We ran DFT (PBE) on Y2C (R-3m) and found that its volume per atom is 23.0 Å3/atom. In the lab, it shows a volume of 22.71 Å³/atom (diffraction).
We ran DFT (PBEsol) on rhombohedral KNbO3 (R3m) (at 4 GPa) and found that its volume per atom is 12.5 Å3/atom. Experiment gives KNbO3 (P4mm) at ambient pressure a volume of 12.98 Å³/atom (diffraction).